CAM-B3LYP run on thorium oxytelluride (P4/nmm), geometry: r2SCAN (remark: it relaxed far from the starting structure) finished: calculated least direct gap = 4.07 eV; vs experiment: optical gap 1.45 eV (at an unstated temperature, by optical absorption, on a single crystal)
MS2 run on lanthanum hexaboride (Pm-3m) finished: formation energy = -0.56 eV/atom; vs experiment: formation enthalpy -400.4 kJ/mol (298 K, solution calorimetry in Pt)
vdW-DF3-opt2 run on L21 Ni2HfAl finished: volume = 13.8 Å³/atom
r2SCAN+D4 run on L21 Cu2NiSn finished: lattice constant a = 5.974 Å; vs experiment: a = 5.964 Å (diffraction)
HSE06+D3 run on S1 Se1 Zr1 (P3m1) finished: lattice constant a = 3.676 Å, lattice constant c = 5.791 Å
PBE0 run on 1T-chromium ditelluride (remark: in its own antiferromagnetic order) finished: net magnetic moment = 0.00 μB/atom; vs experiment: saturation moment per atom 0.7 μB (magnetisation)
r²SCAN run on argyrodite-type Ag7AsS6 finished: calculated band gap = 0.81 eV
r²SCAN run on Hg1 S8 Sb4 (C2/c) finished: static dielectric constant = 30.6; vs experiment: static permittivity 27 (livingstonite, single crystal, in the basal plane, 295 K, at microwave frequency, natural crystal, microwave dielectric spectroscopy)